{"compound": "MgZn2O3", "space_group": "P-3m1", "method": "MACE-MPA-0 (machine-learned potential)", "volume [Å³ per atom]": 10.0}
{"compound": "W5AlN6", "space_group": "P3m1", "method": "rVV10", "theoretical band gap [eV]": 0.00}
{"compound": "AgCo4Ni3", "space_group": "P3m1", "method": "optB88-vdW", "magnetic moment [μB per atom]": 1.00}
{"compound": "Zr2Pt2S7Se", "space_group": "Cm", "system": "at 4 GPa", "method": "r2SCAN", "theoretical smallest direct gap [eV]": 0.995}
{"compound": "Ru3Mo4", "space_group": "I4/mmm", "method": "HSE06", "remark": "doubtful: the cell is unstable against strain in DFT", "shear modulus (Hill average) [GPa]": 89.15, "Young's modulus (Hill average) [GPa]": 241.8, "elastic constant C11 [GPa]": 376.7, "elastic constant C12 [GPa]": 292.4, "elastic constant C13 [GPa]": 214.2, "elastic constant C33 [GPa]": 346.2}
{"compound": "Cs2La2TeSe3", "space_group": "P3m1", "method": "HSE06", "theoretical band gap [eV]": 2.37}
{"compound": "PbSbSe2I", "space_group": "C2/m", "method": "HSE12", "theoretical smallest direct gap [eV]": 1.733}
{"compound": "IrCoNi2Al4", "space_group": "Pmm2", "method": "r2SCAN", "theoretical band gap [eV]": 0.00}
{"compound": "α-PbO2-type germanium dioxide", "system": "-2% (010) biaxial strain", "method": "r2SCANh", "theoretical smallest direct gap [eV]": 4.112, "experimental value": "unstrained GeO2 (rutile, P42/mnm): band gap = 4.68 eV (10 K, optical absorption)"}
{"compound": "TeP2", "space_group": "P-3m1", "system": "pressure: 1 GPa", "method": "optB88-vdW", "density of states within about 0.2 eV of the Fermi level [states/eV per atom]": 0.172}
{"compound": "VWMoPd", "space_group": "P4/nmm", "method": "HISS", "density of states within about 0.4 eV of the Fermi level [states/eV per atom]": 0.504}
{"compound": "Fe2CoPd3Ni2", "space_group": "R3m", "method": "MACE-MPA-0 (machine-learned potential)", "bulk modulus [GPa]": 170}
{"compound": "NbWGe2Si2", "space_group": "C2/m", "system": "+1.6% biaxial strain in the (001) plane", "method": "r2SCAN", "density of states within about 0.2 eV of the Fermi level [states/eV per atom]": 0.237, "energy relative to the unstrained cell [meV/atom]": 9.044, "mean in-plane stress, positive in tension [GPa]": 6.228}
{"compound": "C5H8O3S2", "space_group": "P21/c", "system": "pressure: 2 GPa", "method": "HSE06+D3", "longest distance from C to its first shell of neighbours [Å]": 1.321, "change in volume [%]": -13.38}
{"compound": "CdHgZn8Se6Te4", "space_group": "C2", "method": "LDA", "theoretical band gap [eV]": 0.36}
{"compound": "LiIn3P2Te2", "space_group": "P-4m2", "method": "HSE06", "volume [Å³ per atom]": 28.9}
{"compound": "C4H10F4GeS2", "space_group": "P21/c", "method": "HISS", "theoretical band gap [eV]": 6.51}
{"compound": "Mn3Fe3Co2Ni2", "space_group": "P4mm", "system": "-2.25% (001) biaxial strain", "method": "SOGGA", "remark": "doubtful", "density of states within about 0.2 eV of the Fermi level [states/eV per atom]": 1.370, "spin polarisation near the Fermi level [%]": 10.41, "largest spin moment on one atom [μB]": 2.173}
{"compound": "PbSiC2", "space_group": "Pmm2", "method": "LDA", "remark": "doubtful", "mean Fermi velocity [10⁵ m/s]": 6.680}
{"compound": "PtNi6Ge", "space_group": "P-6m2", "system": "ferromagnetically ordered", "method": "LDA", "density of states within about 0.2 eV of the Fermi level [states/eV per atom]": 1.627, "spin polarisation near the Fermi level [%]": -25.52, "largest spin moment on one atom [μB]": 0.215}
{"compound": "Sn3Si6C", "space_group": "Imm2", "system": "-0.5% (001) biaxial strain", "method": "PBEsol", "energy relative to the unstrained cell [meV/atom]": 0.487, "mean in-plane stress, positive in tension [GPa]": -0.664}
{"compound": "BaCo2As2", "space_group": "I4/mmm", "method": "PBEsol", "density [g/cm³]": 7.201, "mean distance to the nearest neighbour [Å]": 2.502, "lattice constant a [Å]": 3.821, "lattice constant c [Å]": 12.79, "mean distance from the Co site to its 4 nearest neighbours [Å]": 2.299, "experimental value": "a = 3.958, c = 12.67 Å (ThCr2Si2-type tetragonal, x-ray diffraction)"}
{"compound": "Si5C", "space_group": "P2/m", "system": "(001) in-plane biaxial strain of -2.25%, no out-of-plane cell relaxation", "method": "r2SCAN", "density of states within about 0.4 eV of the Fermi level [states/eV per atom]": 0.092}
{"compound": "K2NiF4-type Ca2GeO4", "space_group": "I4/mmm", "system": "+1.5% uniaxial strain along [110]", "method": "vdW-DF-cx", "energy relative to the unstrained cell [meV/atom]": 1.688, "uniaxial stress, positive in tension [GPa]": 3.031}
{"compound": "UIrGa5", "space_group": "P4/mmm", "system": "[100] axis strained by +1.5%, remaining dimensions unchanged", "method": "r2SCAN+SOC", "density of states within about 0.2 eV of the Fermi level [states/eV per atom]": 0.562}
{"compound": "InSc3O6", "space_group": "Cm", "method": "TPSS", "formation energy [eV per atom]": -3.05}
{"compound": "IrGa4Al", "space_group": "I4/mcm", "system": "-2.4% biaxial strain in the (001) plane", "method": "optB88-vdW", "theoretical band gap [eV]": 0.00}
{"compound": "C13H10N4O5", "space_group": "C2", "method": "rVV10", "volume [Å³ per atom]": 9.6, "experimental value": "volume = 9.89 Å³/atom (120 K, diffraction)"}
{"compound": "RbKHgSb", "space_group": "F-43m", "method": "HSE06", "theoretical band gap [eV]": 0.00}
{"compound": "V5TaSiC3", "space_group": "P3m1", "method": "r2SCAN", "magnetic moment [μB per atom]": 0.14}
{"compound": "Pu2O2Te", "space_group": "P-3m1", "method": "MACE-MPA-0 (machine-learned potential)", "remark": "without LO-TO splitting", "highest zone-center phonon [cm⁻¹]": 351}
{"compound": "C6H4Br2O2S", "space_group": "Pc", "system": "-1% (001) biaxial strain", "method": "rVV10", "remark": "doubtful", "hole mass (harmonic mean over directions) [m_e]": 3.638}